Simulation summary

r²SCAN-L run on 4H-Ag in P63/mmc, -2% biaxial strain in the (0001) plane finished: volume per atom = 17.3 Å3/atom [measured: unstrained Ag (P63/mmc): volume 18.04 Å³/atom (diffraction)]
LDA run on PtNiCu2 in P4/mmm finished: volume per atom = 11.8 Å3/atom